Computed values

| Crystal | Space group | System | measured | Theory | Remark | Heat of formation [eV atom⁻¹] |
|---|---|---|---|---|---|---|
| CaPbHf2O6 | Pmm2 | - | - | DFT (PBEsol) | doubtful | -2.92 |
| TiSn2O6 | C222 | - | - | DFT (PBE) | - | -1.87 |
| BiSb3Se3Te3 | Cm, No. 8 | - | - | PET-OMat-S (machine-learned potential) | - | -0.22 |
| NiCuAl2 | P4/mmm, No. 123 | - | - | DFT (PBE) | - | -0.44 |
| Ga3AsP2 | P4mm, No. 99 | - | - | PET-OMAD-S (machine-learned potential) | - | -0.07 |
| Si4C3Ge | Cm, No. 8 | - | - | PET-OMAD-S (machine-learned potential) | - | 0.15 |
| Sc3In2N5 | C2/m, No. 12 | - | - | r2SCAN meta-GGA | - | -1.25 |
| ZrTiSnSe6 | Cm, No. 8 | 2D slab, 1 layer | - | PBE+D3(BJ) | - | -0.79 |
| AlNbN2Br2 | Pm, No. 6 | - | - | PBE+D3(BJ) | - | -0.93 |
| Hf3Se5S | - | 2D slab | - | MACE-MPA-0 (machine-learned potential) | - | -1.40 |
| In2AlNAs2 | Imm2, No. 44 | - | - | SevenNet-0 (machine-learned potential) | doubtful: it relaxed to a cell whose proportions differ from the given one's by over 8% | -0.16 |
| Zn5CdS2Se4 | R3, No. 146 | - | - | DFT (PBE) | doubtful: it includes the strain energy of another functional's geometry | -0.69 |
| SrMgC2O6 | Pmc21, No. 26 | - | - | SevenNet-l3i5 (machine-learned potential) | - | -2.10 |
| Li3InGa | R3m | - | - | PET-OMat-S (machine-learned potential) | - | -0.31 |
| fergusonite yttrium tantalate | C2/c, No. 15 | - | formation enthalpy = -2067 kJ/mol (powder, 298 K, oxide melt solution calorimetry) | DFT (PBEsol) | doubtful: it includes the strain energy of another functional's geometry | -3.43 |
| HZO | P21/c, No. 14 | - | - | DFT (PBE) | doubtful: it includes the strain energy of another functional's geometry | -3.40 |
| Ti3MoN2 | Imm2 | - | - | DFT-LDA | doubtful: it includes the strain energy of another functional's geometry | -1.36 |
| Sn3GeO8 | I-42m | - | - | MACE-MPA-0 (machine-learned potential) | - | -1.68 |
| Hf2Zr2S4TeSe3 | - | 2D slab | - | SevenNet-0 (machine-learned potential) | - | -1.38 |
| SnGeSiN4 | Pm | - | - | DFT (PBE) | doubtful: it includes the strain energy of another functional's geometry | -0.12 |
| Cs3RbSe6 | Cm, No. 8 | - | - | DFT (PBEsol) | - | -0.82 |
| TiSiN2O | Cc | - | - | DFT-LDA | doubtful: it includes the strain energy of another functional's geometry | -2.00 |
| NbWTe4 | Pmn21 | - | - | MACE-MPA-0 (machine-learned potential) | doubtful: it includes the strain energy of another functional's geometry | -0.27 |
| SnSi7Ge3C5 | Cm | - | - | RPBE | doubtful: it includes the strain energy of another functional's geometry | 0.43 |